Calculated properties

| Formula | Space group | Case | lab value | Method | Calculated band gap [eV] |
|---|---|---|---|---|---|
| Cd3ZnSTe3 | P3m1 | - | - | DFT-HSE06 | 1.16 |
| TlAlS2 | I-4m2 | on the lattice of KAlS2 | - | WC | 1.45 |
| MnTe | Cmc2_1 | - | MnTe (NiAs type, P63/mmc): band gap = 1.3 eV | DFT (LDA) | 1.24 |
| In4GeSb2S | I-42m | - | - | MS1 | 0.00 |
| Ti2SiN | P63/mmc | - | - | HISS | 0.00 |
| ZrRuRhZn | Pmmm | - | - | HISS | 0.00 |
| Ge2SiC | P3m1 | - | - | DFT (LDA) | 0.00 |
| HfPdSi | C2/m | - | - | DFT (LDA) | 0.00 |
| In6Al2O | Fm-3m | in the Sc6Al2O lattice | - | DFT-r2SCAN | 0.00 |
| Co2AlSi2 | P-3m1 | (0001)-plane biaxial strain: +3% | - | DFT-HSE06 | 0.00 |
| SbGaSe2Te | Cm | - | - | HSE12 | 0.51 |
| ScPt6Zn | P4/mmm | - | - | BEEF-vdW | 0.00 |
| CsPbBr3 | Cmcm | (010)-plane biaxial strain: +3.6% | - | AM05 | 2.52 |
| HfZr2SiO8 | I-42m | under 20 GPa pressure | - | CAM-B3LYP | 9.24 |
| Hf2SnS3Se3 | P3m1 | (0001)-plane biaxial strain: +3% | - | B3LYP+SOC | 1.35 |
| MgY3C | Pm-3m | - | - | DFT-HSE06 | 0.00 |
| SrCaGe2TeS3 | Pm | - | - | DFT-PBEsol | 1.08 |
| Sr5MgS6 | C2/m | - | - | HISS | 3.98 |
| AlB2N3 | Imm2 | (010)-plane biaxial strain: +2% | - | TASK | 4.40 |
| Ti3W3Ge2Si | P-62m | - | - | HISS | 0.00 |
| NaAlSiSe4 | I-4 | - | - | HSE12 | 4.13 |
| monoclinic Ag2CO3 | - | - | band gap = 2.5 eV (monoclinic) | DFT-HSE06 | 2.05 |
| TiReSi | P-62m | - | - | DFT (LDA) | 0.00 |
| SnSi | F-43m | - | - | r²SCAN0 | 1.76 |
| Sn2SeS3 | R-3m | +2.4% biaxial strain in the (0001) plane | - | SCAN+rVV10 | 0.91 |
| RbAu2PS4 | I222 | - | - | DFT-HSE06 | 2.77 |
| CaAu2Ge2 | I4/mmm | - | - | HISS | 0.00 |
| NbO | Pm-3m | +0.5% axial strain in the [111] direction | unstrained NbO (Pm-3m): band gap = 0 eV (a metal, no gap) | DFT (LDA) | 0.00 |
| InGa2Al2As5 | I-4m2 | - | - | DFT-HSE06 | 1.51 |
| Cu2CdSnTe4 | I-42m | +1.5% axial strain in the [100] direction | - | DFT-PBEsol | 0.00 |
| Hg3Ga3Sb2AsTe3 | Cm | - | - | optB88-vdW | 0.00 |
| TaO | R-3m | under 16 GPa pressure | - | SCAN | 0.00 |